| crystal | symmetry | system | expt. | functional | remark | result |
|---|---|---|---|---|---|---|
| Br1 Cl1 Cr2 O2 | - | ultrathin sheet | - | HSEsol | - | calculated band gap Eg 3.1 eV |
| Hf5 N7 Zr2 | Immm, #71 | - | - | MACE-MPA-0 (machine-learned potential) | - | ΔEf -1.8 eV atom⁻¹ |
| F1 H3 Mg1 Zn1 | Cm, #8 | - | - | PBE | doubtful: the cell and its end members may not have kept one structure | mixing enthalpy with respect to P-421m MgZnF4 and P-421m MgZnH4 19.18 meV atom⁻¹ |
| Cu1 O1 | P4_2/mmc, #131 | (101) surface, slab thickness = 10.3 Å | - | PBEsol | doubtful: it includes the strain energy of another functional's geometry | surface formation energy 0.8 J m⁻² |
| Sc7Cl10 | C2/m | neutral Sc vacancy (site 3 of 4), 51-atom cell | - | PBEsol | - | average outward displacement of the defect's nearest neighbors -0.229 Å; maximum displacement of a host atom from its unrelaxed position 0.663 Å |
| K1 Li1 O6 Ta2 | R3, #146 | neutral Ta-site vacancy (V_Ta) (site 1 of 2), 30-atom supercell | - | PW91 | - | net μ_spin per cell 5 μB; maximum atom-resolved spin moment 1.099 μB |
| P1 V1 | - | (10-10) surface slab, film thickness ~8 Å | - | LDA | - | electronic density of states near the Fermi level (within about 0.2 eV) 0.916 states/eV per atom |
| PbBrI | R3m | sheet, 1 layer | - | HSE06@PBE | - | calculated minimum direct energy gap 3.854 eV |
| Ga1 Mn1 Ni2 | I4/mmm, #139 | - | a = 3.852, c = 6.58 Å (non-modulated tetragonal martensite); Ga1 Mn1 Ni2 (L21, Fm-3m): density 8.09 g/cm³ (powder, X-ray density from cell 5.835 A, X-ray diffraction) | PBEsol | - | unit cell dimension a 3.731 Å; unit cell dimension c 6.663 Å; mass density 8.667 g/cc; mean nearest-neighbour (NN) spacing 2.501 Å; shortest nearest-neighbor distance 2.501 Å |
| As3 Ga1 In2 | P3m1, #156 | Si replacing In (Si_In) (site 1 of 2), substituted fraction x = 1/8 | - | PBE | doubtful | substitution energy 0.8 eV |
| Zn3InAlO6 | R3m | neutral O vacancy (site 6 of 6), 33-atom cell | - | HSE06@PBE | - | calculated largest Eg near the Fermi energy 1.935 eV; calculated energy separation between the highest filled and lowest empty states 1.935 eV |
| β-BaZn2P2 | - | (100) surface, slab thickness = 5.9 Å | BaZn2P2 (I4/mmm): ionisation energy 4.9 eV (powder, photoelectron yield spectroscopy) | r2SCAN | - | ionization potential 3.8 eV |
| Ge1 O8 Si1 Zn4 | I-4, #82 | neutral Zn-site vacancy (V_Zn), 28-atom supercell | - | vdW-DF2 | - | net μ_spin per cell 2 μB; maximum atom-resolved spin moment 0.285 μB |
| BaZn2Sn2 | P4/nmm | (100) surface, 7.1 Å film | - | PBEsol | - | mean nearest-neighbour (NN) spacing 2.880 Å; film thickness t from the outermost nuclear positions 5.085 Å; shortest nearest-neighbor distance 2.647 Å |
| NbSi3C4 | R3m | neutral C vacancy (site 2 of 4), 32-atom cell, from the pure elements | - | PET-OMat-S (machine-learned potential) | - | defect formation energy 0.6 eV |
| O4 Sc1 Ta1 | C2/m, #12 | (001) surface, slab thickness = 19.5 Å | - | PBEsol | - | calculated band gap Eg 3.4 eV |
| B1 N1 | P-6m2, #187 | ultrathin sheet, 3-layer | B1 N1 (cubic, F-43m): electron affinity -0.3 eV | LDA | - | electron affinity (EA) 1.8 eV |
| C2 Li4 N3 P1 | Amm2, #38 | (110) surface, slab thickness = 6.0 Å | - | PBE | doubtful: it includes the strain energy of another functional's geometry | surface formation energy 0.1 J m⁻² |
| As2 F12 K1 Rb1 | P-1, #2 | Si replacing As (Si_As), substituted fraction x = 1/4 | - | PBEsol | - | unit cell dimension a 4.984 Å; lattice parameter b 4.987 Å; unit cell dimension c 10.00 Å; average distance from the dopant site to its 6 nearest neighbors 1.692 Å; ΔV/V (per-atom volumes) -0.739 % |
| alpha-GeSe | Pnma, #62 | - | band gap 1.1 eV (orthorhombic distorted rocksalt) | HSE06@PBE | - | calculated largest Eg near the Fermi energy 1.226 eV; calculated energy separation between the highest filled and lowest empty states 1.226 eV |
| ScGaAlN3 | Imm2 | (010) surface, 4.4 Å film | - | PBE | - | mean nearest-neighbour (NN) spacing 2.082 Å; film thickness t from the outermost nuclear positions 2.330 Å; shortest nearest-neighbor distance 2.037 Å |
| MgO | F-43m | (110) surface, 6.4 Å film | MgO (Fm-3m): surface energy 1.2 J/m² (experimental) | LDA | - | surface formation energy 1.6 J m⁻² |
| Co2 Ge2 Y1 | I4/mmm, #139 | (100) surface, slab thickness = 7.8 Å | - | PBEsol | - | surface formation energy 2.0 J m⁻² |
| Hf3 S5 Se1 | Cm, #8 | - | - | optB88-vdW | doubtful | conduction-band effective mass 0.56 mₑ |